Benchmark for Nb4CoSi (P4/mcc)

Band gap. Calculations give 0.00 eV with r2SCAN, 0.00 eV with AM05, 0.00 eV with LDA, 0.00 eV with PBEsol and 0.00 eV with PBE. In the lab it is 0 eV (a metal, no gap).

Superconducting temperature. Calculations give 6.2 K with r2SCAN, 6.6 K with r2SCAN, by McMillan's formula, 6.3 K with isotropic Eliashberg theory in r2SCAN, 6.8 K with r2SCAN, by Allen and Dynes formula and 6.4 K with anisotropic Eliashberg theory in r2SCAN. In the lab it is 6 K.